crystal	space group	case	functional	remark	static k value	experiment
Al2InP2As	I-4m2	-	GGA-PBEsol	-	12	-
scheelite WCaO4	-	-	GGA-PBEsol	-	12	static permittivity 10.7 (powder, microwave permittivity measurement)
GaAlSc2N4	R3m	-	r2SCAN meta-GGA	-	42	-
β-TaNO	-	(001) biaxial strain, ε∥ = +2%, ε⊥ = 0	r2SCAN meta-GGA	-	28	-
GaInO3 II	-	-0.75% strain applied along the [11-20] axis	r2SCAN meta-GGA	-	12	-
BaSiTe3	P-1	-	r2SCAN meta-GGA	-	13	-
CdHgZn2S4	R3m	-	GGA-PBEsol	doubtful	12	-
Ca2ThS4	Cmmm	-1.5% uniaxial strain along [001]	r2SCAN meta-GGA	-	11	-